Calculated properties

anatase HfO2; GGA-PBE; mean atomic volume 14.3 Å3/atom; vs expt.: HfO2 (P21/c): volume 11.53 Å³/atom (diffraction)
ZnTiIr2 in Fm-3m, No. 225, (111) in-plane biaxial strain of -0.8%; PET-OMAD-S (machine-learned potential) (remark: without LO-TO splitting); ω_max(Γ) 256 cm⁻¹
Nb2O5 in Pmm2, No. 25; GGA-PBEsol; unit-cell parameter a 3.810 Å; b 7.319 Å; c 6.189 Å; mass density 5.115 g cm⁻³; average nearest-neighbor distance 1.918 Å; vs expt.: Nb2O5 (phase not stated): density 4.47 g/cm³ (given as specific gravity)
GeSi2O6 in C222, No. 21, +3% uniaxial deformation along [001], cell otherwise fixed; GGA-PBEsol; E_strain 6.572 meV/atom; uniaxial stress (tension positive) 4.765 GPa
SnPt2S6, 2D form, in the unit cell of SnPt2Se6; GGA-PBE; valence band maximum below the vacuum level 6.40 eV
CdSeMoO6, 2D form, biaxial strain ε∥ = -3%; r²SCAN; E_strain 13.16 meV/atom; mean normal membrane stress (tension positive) -4.635 N/m
Ca2Mg4AsBi3 in P3m1, No. 156; DFT-LDA (remark: doubtful: it includes the strain energy of another functional's geometry); heat of formation -0.68 eV atom⁻¹
MgSnZn2O4 in P-42m, No. 111, +1.6% [001] uniaxial strain; GGA-PBE; E_strain 0.564 meV/atom